Calculated properties

Q: What does PBEsol give for AlAsO4 in I-4, tetragonal?
A: The heat of formation is -2.0 eV per atom.
As measured, AlAsO4 (P3121) has a formation enthalpy of -1431.1 kJ/mol (298.15 K).

Task: estimate the PBE result for CsGeI2Br in Pmmm, orthorhombic.
Answer: lattice parameter a 4.478 Å, unit cell dimension b 5.546 Å, cell length c 8.190 Å, ρ 4.403 g/cm³ and average nearest-neighbor distance ⟨d_NN⟩ 3.154 Å

Q: What does PBE give for VTaO5 in Pmn21, orthorhombic (-3% isotropic strain within the (100) plane)?
A: The mean atomic volume is 13 Å3/atom.
Experiment gives unstrained VTaO5 (Pnma) a volume of 16.19 Å³/atom (diffraction).

Q: What does r2SCAN give for Ti2NbHfO8 in Cm, monoclinic (remark: doubtful)?
A: The DOS within ~0.4 eV of E_F is 0.283 states/eV per atom.

Task: estimate the GFN1-xTB (tight binding) result for wurtzite GaP in P63mc, hexagonal ([11-20], [0001] shear strain component = +2.4%).
Answer: energy relative to the unstrained structure 1.283 meV per atom and shear stress τ 0.767 GPa

Task: estimate the PBE result for GeHf5N8 in Pm.
Answer: average distance from the Hf site to its 4 nearest neighbors 2.069 Å

Q: What does PBEsol give for Ru3Mo3P2 in Pm, monoclinic?
A: The heat of formation is -0.2 eV per atom.

Task: estimate the PBE result for ZrHf3O8 in I-42m, tetragonal (+2% (001) biaxial strain, out-of-plane dimension fixed).
Answer: average electron effective mass 0.85 m₀

Q: What does PBEsol give for Ni6GeSi2 in P-62m?
A: The heat of formation is -0.5 eV per atom.

Q: What does LDA give for SnTiBa2O6 in Fm-3m, cubic (remark: without LO-TO splitting)?
A: The highest phonon wavenumber at q = 0 (without LO–TO splitting) is 766 1/cm.

Task: estimate the PBEsol result for Al2LuLaO6 in P-3m1, trigonal (remark: doubtful: it includes the strain energy of another functional's geometry).
Answer: heat of formation -3.2 eV per atom

Task: estimate the LDA result for ZrMoN2 in P-6m2, hexagonal.
Answer: mean atomic volume 11 Å3/atom

Task: estimate the PET-OMAD-S (machine-learned potential) result for marcasite FeS2 in Pnnm, orthorhombic.
Answer: mean atomic volume 13 Å3/atom
In experiments on it, the volume is 13.61 Å³/atom (diffraction).

Q: What does PET-OMat-S (machine-learned potential) give for MgZnSSe in P3m1?
A: The mean atomic volume is 23 Å3/atom.

Q: What does LDA give for SnSi2O6 in C222, orthorhombic?
A: The average electron effective mass is 0.63 m₀.

Task: estimate the LDA result for In4PO4Cl in C2/m, monoclinic.
Answer: DOS within ~0.2 eV of E_F 0.298 states/eV per atom

Q: What does r2SCAN give for Al3CoTaTi in Amm2, orthorhombic (+2.25% isotropic strain within the (010) plane)?
A: The distance from tantalum to the furthest atom in its first coordination sphere is 3.056 Å and the strain along the (010) plane normal is -2.196 %.

Q: What does HSE06 give for NbLuO4 in P-4m2, tetragonal (at a pressure of 10 GPa)?
A: The calculated minimum direct band gap is 3.541 eV.

Task: estimate the PBEsol result for Zn2CdMgO4 in P3m1, trigonal (-2% [1-100] uniaxial strain).
Answer: calculated minimum direct band gap 0.376 eV

Task: estimate the PBE result for TaBiBa2O6 in P4/mmm, tetragonal.
Answer: ρ 7.765 g/cm³, average nearest-neighbor distance ⟨d_NN⟩ 2.269 Å, lattice parameter a 4.323 Å, cell length c 8.705 Å and average distance from the Ba site to its 12 nearest neighbors 3.068 Å

Task: estimate the HSEsol result for Bi3AlO6 in R3.
Answer: calculated band gap 3.4 eV

Q: What does PBEsol give for AlTa3C2 MAX phase (-1% isotropic strain within the (0001) plane)?
A: The lattice parameter a is 3.046 Å, the cell length c is 19.26 Å, the ρ is 12.74 g/cm³, the average nearest-neighbor distance ⟨d_NN⟩ is 2.285 Å, the smallest first-neighbour distance of aluminum is 2.842 Å and the distance from aluminum to the furthest atom in its first coordination sphere is 3.046 Å.
In the lab, unstrained AlTa3C2 (P63/mmc) shows a = 3.09, c = 19.135 Å (293 K, diffraction) and a density of 12.2 g/cm³ (theoretical density from lattice parameters).

Task: estimate the PBE result for Zn3CaO4 in Pm, monoclinic.
Answer: ρ 4.573 g/cm³, average nearest-neighbor distance ⟨d_NN⟩ 2.018 Å, lattice parameter a 5.392 Å, unit cell dimension b 3.416 Å, cell length c 5.918 Å and lattice angle β of the conventional cell 90.69 deg

Task: estimate the PBEsol result for AgCuCl2 in P4/mmm (remark: doubtful: it includes the strain energy of another functional's geometry).
Answer: heat of formation -0.3 eV per atom

Task: estimate the PBE result for Al3Ni in R-3m, rhombohedral (+1.5% isotropic strain within the (0001) plane).
Answer: DOS within ~0.2 eV of E_F 0.320 states/eV per atom

Q: What does PBE give for AuSbS2 in C2/c, monoclinic (in the AgSbS2 lattice)?
A: The calculated minimum direct band gap is 0.902 eV.

Q: What does revPBE+D3(BJ) give for In4PAs2Sb in Cm (-1.5% biaxial strain in the (001) plane)?
A: The calculated band gap is 0.0 eV.

Task: estimate the PBE result for GeSi2O6 in C222 (+2% uniaxial strain along [001]).
Answer: mean atomic volume 15 Å3/atom

Task: estimate the LDA result for Ca2BaSb2 in P-3m1, trigonal (in the BaCa2Bi2 lattice).
Answer: average nearest-neighbor distance ⟨d_NN⟩ 3.222 Å and average distance from the Sb site to its 7 nearest neighbors 3.348 Å

Q: What does PBE give for Y3BePS4 in P-43m, cubic (-1.5% isotropic strain within the (001) plane)?
A: The calculated band gap is 1.6 eV.

Task: estimate the rSCAN result for SnGeSi2O8 in Imm2, orthorhombic.
Answer: orientationally averaged effective hole mass (harmonic average) 1.355 m₀

Task: estimate the PBE+D3(BJ) result for AgO4I in I-42m, tetragonal.
Answer: lowest zone-centre optic mode frequency (negative when imaginary) 74.12 1/cm